How well do first-principles methods describe KCd(CO3)F (P-6m2)?

Highest zone-center phonon (calculated without LO-TO splitting): calculated: GGA-PBE 1415 cm⁻¹; r²SCAN 1469 cm⁻¹ | experiment: 1432 cm⁻¹ (powder, FTIR absorption in KBr)
Band gap: calculated: BLYP 1.59 eV; GW (G₀W₀@PBE) 3.86 eV; LDA 1.83 eV; PW91 1.99 eV; HSE06@PBE 3.76 eV; revPBE+D3(BJ) 1.92 eV; r2SCAN+D4 2.67 eV; SCAN 2.55 eV; GGA-PBEsol 1.87 eV; PBE0 4.38 eV; GGA-PBE 1.74 eV; HSE 3.55 eV; B3LYP 3.83 eV; r²SCAN 2.62 eV | experiment: 5.11 eV (optical gap, powder, diffuse reflectance)
Lattice constant a: calculated: GGA-PBE 5.123 Å; r²SCAN 5.052 Å | experiment: 5.129 Å (hexagonal KCaCO3F-type, 300 K, powder XRD); 5.132 Å (293 K, diffraction)